How well do first-principles methods describe K3TbSi2O7 (P63/mcm)?

Volume: calculated: r²SCAN 15.62 Å³/atom | experiment: 15.61 Å³/atom (diffraction)